Simulation summary

MgZn3S4 (space group C2/m)
functional: DFT (r2SCAN)
remark: without LO-TO splitting
highest optical phonon frequency at Γ: 312 cm^-1

ordered MgSn₀.₅Si₀.₅P₂ (space group I4̄, no. 82)
functional: rVV10
remark: without LO-TO splitting
highest optical phonon frequency at Γ: 437 cm^-1

GeAs2Te4 (space group R-3m)
functional: r2SCAN+rVV10
remark: without LO-TO splitting
highest optical phonon frequency at Γ: 200 cm^-1

AlHfBi (space group P4/nmm)
functional: DFT-PBEsol
remark: without LO-TO splitting
highest optical phonon frequency at Γ: 266 cm^-1

tetragonal SrTiO3 (space group I4/mcm), +2% uniaxial strain along [100], other dimensions held
functional: DFT (r2SCAN)
remark: without LO-TO splitting
highest optical phonon frequency at Γ: 815 cm^-1
experiment: unstrained SrTiO3 (cubic perovskite, Pm-3m): highest zone-centre phonon = 546.1 cm⁻¹ (single crystal, 300 K, FTIR reflectivity)

Hf₂SnN (space group R3̄m, no. 166)
functional: DFT (r2SCAN)
remark: doubtful; without LO-TO splitting
highest optical phonon frequency at Γ: 530 cm^-1

Ta2WMo (space group Fm-3m)
functional: DFT-PBEsol
remark: without LO-TO splitting
highest optical phonon frequency at Γ: 223 cm^-1

CaPdTe (space group P6̄m2, no. 187)
functional: DFT-PBEsol
remark: without LO-TO splitting
highest optical phonon frequency at Γ: 188 cm^-1